r²SCAN gives ZrIn2CaO6 in R32, rhombohedral a calculated band-gap energy of 3.3 eV.
HSE06@PBE gives ordered W0.5Mo0.5Se2 in Pmma, orthorhombic (+2% biaxial strain parallel to (100)) a calculated band-gap energy of 1.1 eV. In the lab, W0.5Mo0.5Se2 (monolayer, P63/mmc) shows an optical gap of 1.65 eV (monolayer, 12 K, photoluminescence).
rVV10 predicts that Sn4S2TeSe in Pm (+2.4% biaxial strain in the (001) plane, other dimensions held) has a calculated band-gap energy of 0.7 eV.
HSE06@PBE gives LiAgClBr in P3m1, trigonal (+2% biaxial strain parallel to (10-10)) a calculated band-gap energy of 3.3 eV.